First-principles data

LDA run on CdBe₃S₃Se in Pmm2, +3% uniaxial strain parallel to [100] finished: average volume per atom = 17 Å³/atom
r2SCAN+rVV10 run on ZrTaWMo in Pm finished: average volume per atom = 18 Å³/atom
PBEsol run on YScC in P2/m, +1.6% uniaxial strain parallel to [010] finished: electronic density of states near the Fermi level (within about 0.2 eV) = 0.930 states/eV per atom, strain energy = 2.357 meV/atom, uniaxial stress σ (positive in tension) = 2.158 GPa
r2SCAN run on YS₂ in C2/m finished: lattice constant a = 8.835 angstrom, lattice parameter b = 4.282 angstrom, lattice parameter c = 7.324 angstrom, D_calc = 3.686 g/cm³, mean nearest-neighbour distance = 2.513 angstrom, mean Y–neighbor distance (7 nearest neighbors) = 2.805 angstrom; vs measured: YS2 (phase not stated): density 4.35 g/cm³ (x-ray)
r2SCAN run on Zr₃Te in Pm3̄n finished: polycrystalline Poisson's ratio ν (Hill average) = 0.377, longitudinal sound speed in the polycrystalline material = 4.322 km s⁻¹, transverse sound velocity v_t of the polycrystalline aggregate = 1.920 km s⁻¹, elastic-constant Debye temperature T_D = 230.2 K
r2SCAN+D3(BJ) run on AlGeS in R-3m finished: formation energy from the elements = -0.7 eV atom⁻¹
r2SCAN-L run on TaSi₄C₄Sn in P3m1 finished: formation energy from the elements = 0.2 eV atom⁻¹
HSE06 run on Ti₃Ir₂Pt in P4/mmm (remark: without LO-TO splitting) finished: ω_max(Γ) = 313 cm⁻¹
r2SCAN run on Pt₄AuCuSn₂ in Amm2 finished: D_calc = 16.13 g/cm³, mean nearest-neighbour distance = 2.751 angstrom, lattice constant a = 4.724 angstrom, lattice parameter b = 5.699 angstrom, lattice parameter c = 9.775 angstrom, average nearest-neighbor distance at the 12-coordinate Pt site = 2.865 angstrom
PBEsol+D3 run on CsK₂As in Fm3̄m finished: formation energy from the elements = -0.5 eV atom⁻¹
MACE-MPA-0 (machine-learned potential) run on ordered Mg₀.₅Zn₀.₅SnSe₁.₅Te₀.₅ in Cm finished: G_Hill = 12.29 GPa, Hill Young's modulus E_H = 31.26 GPa, maximum zone-centre phonon frequency ω_max of the modelled cell = 231.3 cm⁻¹, polycrystalline Poisson's ratio ν (Hill average) = 0.272, longitudinal sound speed in the polycrystalline material = 2.801 km s⁻¹, transverse sound velocity v_t of the polycrystalline aggregate = 1.569 km s⁻¹
PBEsol run on TiHfTaGe6 in P2, at 4.5 GPa (remark: without LO-TO splitting) finished: ω_max(Γ) = 293 cm⁻¹
HSE06 run on OsIr₃ in Cmmm finished: formation energy from the elements = 0.0 eV atom⁻¹
HSE06 run on CuMoO₄-III in P1̄, under biaxial strain of -3% in the (010) plane (remark: not the ground state) finished: average volume per atom = 11 Å³/atom; vs measured: unstrained CuMoO4 (P-1): volume 11.13 Å³/atom (diffraction)
PBEsol run on CaCuZn2Sn in Fmm2 finished: lattice constant a = 5.846 angstrom, lattice parameter b = 5.857 angstrom, lattice parameter c = 11.34 angstrom, D_calc = 6.038 g/cm³, mean nearest-neighbour distance = 2.620 angstrom, mean Cu–neighbor distance (5 nearest neighbors) = 2.488 angstrom
PBEsol run on Nb₆Mo₄CoRu in I4/mmm finished: incompressibility = 227 GPa
PBEsol run on Mg₃MoAs₄ in Pmn2₁ finished: formation energy from the elements = -0.1 eV atom⁻¹
r2SCAN run on Y₃InN in Pm3̄m finished: electronic density of states near the Fermi level (within about 0.2 eV) = 0.396 states/eV per atom, directionally averaged bare plasma frequency = 3.138 eV, direction-averaged ρλ = 22.98 10⁻¹⁶ Ω m²
HSE06 run on SrCaRh2Ge2 in P4mm (remark: doubtful: it includes the strain energy of another functional's geometry) finished: formation energy from the elements = -0.8 eV atom⁻¹
GW (G0W0 from r2SCAN) run on orthorhombic-II HfO₂, under biaxial strain of -1.2% in the (001) plane finished: computed band gap = 4.9 eV; vs measured: unstrained HfO2 (phase not stated): band gap 5.8 eV
rVV10 run on Zr2SSe3 in P-1 finished: lowest ω_opt(Γ) (< 0 if imaginary) = 52.70 cm⁻¹
HSE06 run on Sr₂RuGa in R3m, (0001) in-plane biaxial strain of +1.5%, no out-of-plane cell relaxation finished: lowest ω_opt(Γ) (< 0 if imaginary) = 70.23 cm⁻¹
PET-OMAD-S (machine-learned potential) run on Cs2PtP2 in Cmcm finished: average volume per atom = 31 Å³/atom
revTPSS run on Sc₂Se in P3̄m1 finished: electronic density of states near the Fermi level (within about 0.2 eV) = 1.203 states/eV per atom, Fermi-surface average of v_F = 1.919 10⁵ m/s
PBEsol run on Ni5InP in P4/mmm finished: lowest ω_opt(Γ) (< 0 if imaginary) = 129.8 cm⁻¹, phonon-limited in-plane resistivity ρ_ab at 300 K = 13.52 μΩ·cm, e-ph resistivity at 300 K (I ∥ c) = 8.667 μΩ·cm, electron-phonon coupling parameter = 0.090, electronic MFP λ_e (T = 300 K) = 23.86 nm
MACE-MPA-0+D3(BJ) (machine-learned potential) run on ThSe2Cl2 in C2/m, +1.5% biaxial strain in the (001) plane finished: strain energy = 2.885 meV/atom, average of the two in-plane principal stresses (tension taken as positive) = 1.055 GPa
HSE06 run on Al4As3Sb in R3m finished: computed minimum direct energy gap = 1.518 eV, reciprocal of the direction-averaged inverse hole effective mass = 0.274 m_e
r2SCAN run on MgZn3Se2Te2 in P3m1 (remark: without LO-TO splitting) finished: ω_max(Γ) = 305 cm⁻¹
r2SCAN+D3(BJ) run on ordered LaInSe₂.₅S₀.₅ in Cm finished: reciprocal of the direction-averaged inverse hole effective mass = 0.687 m_e, G_Hill = 14.23 GPa, Hill Young's modulus E_H = 37.51 GPa, polycrystalline Poisson's ratio ν (Hill average) = 0.318
HSEsol run on L12 TiPd₃ in Pm3̄m (remark: without LO-TO splitting) finished: ω_max(Γ) = 227 cm⁻¹
PET-OMAD-S (machine-learned potential) run on K₂SnSe₃ in P1̄, under biaxial strain of -1.5% in the (001) plane finished: strain energy = 1.001 meV/atom, average of the two in-plane principal stresses (tension taken as positive) = -0.338 GPa
PBEsol+DMFT run on PdSn2 in Fm-3m finished: largest screened d-shell local moment in the paramagnetic phase = 0.009 μB, maximum instantaneous local moment of a d shell = 0.710 μB, quasi-particle mass in units of the bare band mass = 1.006